DFT results

Calculations on SnSi11 (C2) with GFN1-xTB (tight binding) yield a cell volume per atom of 22.6 Å3/atom. Calculations on a free-standing 2D crystal of CaH2O2 with HSE06@PBE yield a VBM depth below vacuum of 6.36 eV. With DFT-PBEsol, we obtain for In2GaP3 (I-4m2) an elastic tensor component C33 of 106.1 GPa, an elastic tensor component C44 of 48.15 GPa, a ν_H of 0.279, an empirical-model Hv of 5.594 GPa, a v_L (polycrystal) of 5.120 km/s and a transverse acoustic velocity v_T in polycrystalline form of 2.834 km/s. With DFT-PBE, we obtain for TlBiS2 (thallium bismuth disulfide) (R-3m) a calculated bandgap energy of 0.49 eV. Experiment gives it a band gap of 0.4 eV. Calculations on Li2BiNbO6 (P4/m) with SevenNet-l3i5 (machine-learned potential) (remark: without LO-TO splitting) yield a highest optical phonon frequency at Γ of 731 1/cm. Calculations on Pd3Ni (C2/c) with EAM (force field) yield a cell volume per atom of 14.0 Å3/atom. Calculations on Mg2SnGeO6 (R3) ((11-20) biaxial strain, ε = +2%) with GW (G0W0@PBEsol) yield a calculated bandgap energy of 3.65 eV. Calculations on WSe3 (Pm-3m) with RPBE yield an elastic tensor component C44 of 18.09 GPa, a ν_H of 0.312, a v_L (polycrystal) of 4.477 km/s, a transverse acoustic velocity v_T in polycrystalline form of 2.342 km/s and a Debye temperature from elastic constants of 246.4 K. Calculations on cubic PbHfO3 (Pm-3m) (started as Pmmm) with DFT-PBE yield an E_f of -2.56 eV/atom. Calculations on half-Heusler ScPtSb (F-43m) with DFT-PBEsol yield an E_f of -1.19 eV/atom. Calculations on MnS2 (manganese disulphide) (Pnnm) with DFT-PBE yield a largest local magnetic moment (spin contribution) of 1.294 μ_B. Measurements on MnS2 (pyrite, Pa-3) find an ordered moment of 5 μB (for Mn). With DFT-PBE, we obtain for GeTiCSn (Pmm2) (remark: without LO-TO splitting) a highest optical phonon frequency at Γ of 568 1/cm. Calculations on Na2Se (disodium selenide) (P6_3/mmc) (P = 0.5 GPa) with PBE0+D4 yield a calculated lowest direct bandgap of 2.633 eV. Calculations on InAuPdSn (F-43m) with DFT-r2SCAN yield an a-axis lattice constant of 6.848 angstrom, a ρ_calc of 11.10 g cm⁻³ and an average nearest-neighbor distance of 2.965 angstrom. With MACE-MPA-0 (machine-learned potential), we obtain for GaAl2BAs4 (Pmm2) a bulk elastic modulus of 76 GPa. With PBE+U, we obtain for GeMnFe3O7 (P6_3) a magnetization M of 0.00 Bohr magnetons per atom. With DFT-PBEsol, we obtain for ordered Hf0.5Zr0.5O2 (P-4m2) (+2.4% biaxial (001) strain at constant perpendicular cell length) a lowest optical-branch frequency at the BZ center (negative for an imaginary mode) of -46.62 1/cm and a relative permittivity ε_r (electronic contribution, averaged over directions) of 5.382. With PET-OMat-S (machine-learned potential), we obtain for Ca3SbVO7 (I4mm) (remark: without LO-TO splitting) a highest optical phonon frequency at Γ of 739 1/cm. With DFT-PBE, we obtain for SrZnOsO4 (I4mm) (at 6 GPa) a density of states within about 0.2 eV of the Fermi energy of 0.418 states/eV per atom. With SevenNet-l3i5 (machine-learned potential), we obtain for Cs2CrCl4 (dicesium chromium tetrachloride) (I4/mmm) ((001) biaxial strain, ε = +1%) a cell volume per atom of 33.0 Å3/atom. Calculations on ordered Mg0.75Zn0.25O (P2/m) with DFT-PBE yield an E_f of -2.33 eV/atom. With DFT-PBEsol, we obtain for ordered Hf0.25Zr0.75O2 (Cm) a ρ_calc of 5.513 g cm⁻³, an average nearest-neighbor distance of 1.995 angstrom, an a-axis lattice constant of 13.16 angstrom, a lattice parameter b of 3.969 angstrom, a cell parameter along the c axis of 7.000 angstrom and an angle between the a and c axes of the conventional cell of 107.1 °. Calculations on spinel CuRh2Se4 (P = 20 GPa) with DFT (LDA) yield a density of states within about 0.4 eV of the Fermi energy of 0.399 states/eV per atom. Calculations on K2SbNbO6 (P4/mmm) with SevenNet-0 (machine-learned potential) yield an E_f of -2.02 eV/atom. With DFT-r2SCAN, we obtain for SnGeSi12 (R3m) (remark: doubtful: the gap is so narrow that the bands may be crossed or inverted) a calculated lowest direct bandgap of 0.702 eV. With DFT-PBEsol, we obtain for FeB4 (Pnnm) (+1.5% biaxial strain in the (010) plane) a cell volume per atom of 7.2 Å3/atom. Experimentally, unstrained FeB4 (Pnnm) has a volume of 7.28 Å³/atom (diffraction). Calculations on Li2CoMn3O8 (R3m) ((0001) biaxial strain, ε = -1%) with DFT-PBEsol yield a cell volume per atom of 9.3 Å3/atom. Calculations on AgBaBi (P-6m2) with DFT-PBEsol (remark: doubtful) yield a density of states within about 0.2 eV of the Fermi energy of 0.125 states/eV per atom. Calculations on hexagonal boron nitride (P = 6 GPa) with GFN1-xTB (tight binding) yield a calculated lowest direct bandgap of 2.419 eV. Experiment gives BN (hexagonal (h-BN), P63/mmc) a smallest direct gap of 6.4 eV (film, 300 K, photocurrent spectroscopy). Calculations on ScYAl2O6 (P-3m1) ((0001) biaxial strain, ε = -1%) with GLLB-SC yield a CBM effective mass of 0.47 m_e. Calculations on LiOH (anhydrous lithium hydroxide) (P4/nmm) ([100] axis strained uniaxially by +0.75%) with PBE+D3(BJ) yield a strain energy per atom of 0.053 meV/atom and an axial stress under uniaxial loading (tensile positive) of 0.515 GPa. With DFT-PBEsol, we obtain for HfTaSi2 (Immm) (using the TiTaSi2 cell parameters) an average nearest-neighbor distance of 2.566 angstrom and a mean distance between the hafnium site and the 12 closest atoms of 2.782 angstrom.